crystal, space group, case, theory, remark, volume per atom [Å^3/atom], expt.
Sn3ZnO4, R3m, -, rev-vdW-DF2, -, 17.0, -
InGa3O6, R3, -0.75% uniaxial strain along [0001], GFN1-xTB (tight binding), -, 11.0, -
Fe9CoPd2, P4/mmm, +0.75% biaxial strain in the (001) plane, PET-OMat-S (machine-learned potential), -, 12.5, -
PbSe, Cmcm, -, rev-vdW-DF2, -, 28.7, PbSe (Fm-3m): volume 28.71 Å³/atom (diffraction)
RuRe4, I4/mmm, at 3 GPa, MACE-MPA-0 (machine-learned potential), -, 14.8, -
NdFeO3, Pm-3m, at 10 GPa, rigid-ion Morse (force field), not the ground state, 11.4, "NdFeO3 (Pnma) at ambient pressure: volume 11.82 Å³/atom (293 K, diffraction)"
Ga3NPAs, Cm, -0.5% biaxial strain in the (001) plane, DFT (PBEsol), -, 17.4, -
Pb2HfTiO6, Pmm2, -0.5% biaxial strain in the (100) plane, DFT (PBEsol), -, 13.2, -
W3MoS8, Imm2, -4.5% uniaxial strain along [100], GFN1-xTB (tight binding), -, 16.6, -
orthorhombic tridymite (SiO2), C2221, +0.75% biaxial strain in the (001) plane, MACE-MPA-0 (machine-learned potential), -, 16.0, unstrained SiO2 (C2221): volume 15.08 Å³/atom (diffraction)
hcp Re, P63/mmc, -, PET-OMat-S (machine-learned potential), -, 15.0, volume 14.71 Å³/atom (diffraction)
ReBiO4, Cmcm, -3% uniaxial strain along [001], PET-MAD-S 1.6 (machine-learned potential), -, 13.0, unstrained ReBiO4 (Cmcm): volume 13.20 Å³/atom (diffraction)
Co2Ni2SiGe, Pm, +0.75% uniaxial strain along [001], DFT (PBEsol), -, 10.9, -
Si3C2Ge, Cm, +0.75% biaxial strain in the (001) plane, DFT (PBEsol), -, 13.3, -
ZrWN2, R-3m, -, DFT (PBEsol), -, 10.8, -
BaNi2GeSn, I4mm, +2% uniaxial strain along [110], DFT (PBE), -, 22.3, -
ZnCdGeSiO6, R3, -, MACE-MPA-0 (machine-learned potential), -, 10.7, -
BiTiO3, Pm-3m, -, LAK, -, 12.7, -
diamond-cubic Ge, -, at 8 GPa, DFT (PBE), -, 21.6, Ge (Fd-3m) at ambient pressure: volume 22.63 Å³/atom (diffraction)
HfVO4, Pmc21, -, DFT-LDA, -, 16.8, -
Ni9Al3C, P4/mmm, at 3 GPa, DFT (PBE), -, 11.0, -
MoIr, P-3m1, -, DFT (PBE), -, 15.3, MoIr (Pmma): volume 14.64 Å³/atom (diffraction)
InAl2Sb3, I-4m2, -, DFT (PBEsol), -, 31.0, -
Mo3InTe3, P63/m, +1% uniaxial strain along [11-20], DFT (PBE), -, 26.6, -